Task: estimate the r2SCAN0 result for Mg3(BO3)2 in Pnnm.
Answer: ε∞ 2.63

Task: estimate the r2SCANh result for hexagonal CrH in P63/mmc.
Answer: mean atomic volume 8.5 Å^3/atom

Q: What does AM05 give for half-Heusler SnNiHf?
A: The E_f is -0.67 eV/atom.

Q: What does RPBE give for MnPSe3 in R-3 (remark: it relaxed far from the starting structure)?
A: The E_f is -0.29 eV/atom.

Q: What does vdW-DF3-opt2 give for Y3Ga5O12 in Ia-3d?
A: The mean atomic volume is 11.7 Å^3/atom.
Measurements on it find a volume of 11.55 Å³/atom (diffraction).

Q: What does DFT (PBEsol) give for Rh2S3 in Pbcn?
A: The a is 8.416 Å, the b is 5.961 Å and the length of lattice vector c is 6.096 Å.
In the lab, Rh2S3 (Pbcn) shows a = 8.462, b = 5.985, c = 6.138 Å (diffraction, on the paper's own axes).

Q: What does PBE+D3 give for BaSn5 in P6/mmm?
A: The longitudinal velocity of sound is 3.08 km/s, the shear wave velocity is 1.63 km/s and the Debye temperature (ΘD) is 174 K.
Experimentally, it has a Debye temperature of 182 K (roughly, from the low-temperature heat capacity, on a single crystal).

Q: What does r2SCAN meta-GGA give for hexagonal CuSe?
A: The mean atomic volume is 19.9 Å^3/atom.
When CuSe (P63/mmc) is measured, the volume is 19.31 Å³/atom (diffraction).

Task: estimate the r2SCAN meta-GGA result for antifluorite Mg2Ge in Fm-3m.
Answer: isotropic shear modulus 50.3 GPa, Young's modulus of a randomly oriented polycrystal 116 GPa, c11 126 GPa, c12 22.1 GPa, c13 22.1 GPa and c33 126 GPa
Measurements on it find a shear modulus of 46.9 GPa (single crystal, isotropic average of measured single-crystal elastic constants), a C11 of 118 GPa (single crystal, 298 K, adiabatic) and a C12 of 23 GPa (single crystal, 298 K, adiabatic).

Task: estimate the r2SCAN with independent particles and G0W0's gap result for zinc-blende CuCl (at the r2SCAN geometry) (remark: at long wavelengths).
Answer: index of refraction 2.04 and Δn 0.000
In experiments on CuCl (F-43m), the refractive index is 1.93 (at 589 nm, 298 K).

Task: estimate the B3LYP result for Bi4Pb7Se13 in C2/m (remark: it relaxed far from the starting structure).
Answer: mean atomic volume 32.5 Å^3/atom
Measurements on it find a volume of 28.43 Å³/atom (100 K, diffraction).

Q: What does rVV10 give for V2GeC MAX phase?
A: The mean atomic volume is 12.2 Å^3/atom.

Task: estimate the evGW0 result for Bi3(TeO6)(BO3) in P63 (on the r2SCAN structure).
Answer: calculated Eg (direct) 4.79 eV

Q: What does PET-OMATPES (a learned potential that was trained on r2SCAN), at its own relaxed structure and not DFT's give for C15 ScAl2 in Fd-3m?
A: The E_f is -0.53 eV/atom.
In experiments on ScAl2 (Fd-3m), the formation enthalpy is -141.6 kJ/mol (reaction calorimetry).

Task: estimate the MS2 result for Ta2K3AsSe11 in Cc.
Answer: E_f -0.77 eV/atom

Task: estimate the B3LYP result for VNa3B6O13 in P212121 (remark: it relaxed far from the starting structure).
Answer: calculated Eg (direct) 5.57 eV